DFT results

Task: estimate the r²SCAN result for D023 ZrAl3 (I4/mmm).
Answer: volume 17.2 Å³/atom
In the lab, it shows a volume of 17.26 Å³/atom (diffraction).

Task: estimate the r2SCAN-L result for MnP-type PtGe.
Answer: E_form -0.41 eV per atom
As measured, it has a formation enthalpy of -0.47 eV per atom (by direct synthesis calorimetry).

Q: What does vdW-DF-cx give for Ni?
A: The length of lattice vector a is 3.473 angstrom.
Measurements on it find a = 3.524 Å (face-centered cubic, 300 K).

Q: What does r2SCAN+D3 give for A15 IrCr3?
A: The volume is 12.9 Å³/atom.
Measurements on IrCr3 (Pm-3n) find a volume of 12.71 Å³/atom (diffraction).

Q: What does OFR2 give for PbCl2-type ThS2 (Pnma)?
A: The volume is 22.0 Å³/atom.
Experimentally, it has a volume of 22.25 Å³/atom (diffraction).

Task: estimate the r2SCAN+D4 result for VMoO5 (P4/n) (remark: in its own antiferromagnetic order).
Answer: magnetic moment per atom 0.00 μB/atom

Task: estimate the r2SCAN+D3 result for VCl3 (R-3).
Answer: V spin moment 1.72 Bohr magnetons

Task: estimate the r²SCAN result for hexagonal InYO3 (P63cm) (remark: of the electrons alone, at long wavelengths).
Answer: refraction index 2.01 and birefringence δ 0.0284

Task: estimate the revPBE result for BiCu3O8Se2Cl (Pmmn).
Answer: static k value 22.0

Q: What does PBE0 give for ScCl3 (R-3)?
A: The E_form is -2.34 eV per atom.
In the lab, ScCl3 (R-3) shows a formation enthalpy of -925.1 kJ/mol (298 K).

Q: What does r²SCAN give for NaBrO3 (P213)?
A: The bulk modulus B is 34 GPa.
Experimentally, NaBrO3 (P213) has a bulk modulus of 29.96 GPa (cubic, single crystal, 298 K, Hill average of single-crystal constants, adiabatic, ultrasonic pulse).

Q: What does BEEF-vdW give for SrGeO3 (Pm-3m)?
A: The calculated Eg is 0.00 eV.
Experimentally, it has a band gap of 2.8 eV (cubic perovskite).